Crystal  Space group  lab value  Method  Remark  Result
Sc2Ge3Br12  Pm  -  HSE  -  calculated direct gap Eg^dir 3.20 eV; calculated band gap including spin-orbit coupling 3.16 eV
BiInWO6  Pca21  -  HSE  -  calculated direct gap Eg^dir 3.23 eV; calculated band gap including spin-orbit coupling 3.08 eV
MgZn₂Al₂Te₆  C2, #5  -  HSE  -  calculated direct gap Eg^dir 2.51 eV
Pb₂ZrTiO₈  P2/c, #13  -  HSE  -  calculated direct gap Eg^dir 3.37 eV
Al₃O₃N  R-3m, #166  -  HSE  -  calculated direct gap Eg^dir 5.86 eV
Tm₂GaSiSe₄  P-3m1, #164  -  HSE  4f levels left out  calculated direct gap Eg^dir 1.55 eV; calculated band gap including spin-orbit coupling 1.33 eV
Al₃BC  R3m, #160  -  HSE  -  calculated direct gap Eg^dir 1.18 eV
LuYO₂(O₂)  Cm, #8  -  HSE  -  calculated direct gap Eg^dir 5.93 eV; calculated band gap including spin-orbit coupling 5.82 eV
lithium phosphate  I-42m, #121  Li3PO4 (Pnma): optical gap = 8.37 eV (single crystal, 78 K, optical absorption edge at K = 100 cm-1)  HSE  -  calculated direct gap Eg^dir 8.59 eV
GaAlSiO₅  Pnma, #62  -  HSE  -  calculated direct gap Eg^dir 6.23 eV
NiAs-type magnesium selenide  -  MgSe (zinc blende, F-43m): band gap = 4.05 eV (300 K)  HSE  -  calculated direct gap Eg^dir 3.46 eV; calculated band gap including spin-orbit coupling 3.22 eV
Ge₃SiO₈  C2/m, #12  -  r²SCAN  -  calculated direct gap Eg^dir 3.22 eV
Tb₃H₅Se₂  P6₃/mmc, #194  -  HSE  4f levels left out  calculated direct gap Eg^dir 2.22 eV; calculated band gap including spin-orbit coupling 1.67 eV
Dy₃Sc₂Ga₃O₁₂ garnet  -  -  HSE  4f levels left out  calculated direct gap Eg^dir 5.47 eV; calculated band gap including spin-orbit coupling 5.45 eV
RaLu2Se4  Pnma  -  HSE  -  calculated direct gap Eg^dir 2.24 eV; calculated band gap including spin-orbit coupling 2.09 eV
Al₂F₇  R3m, #160  -  HSE  -  calculated direct gap Eg^dir 6.96 eV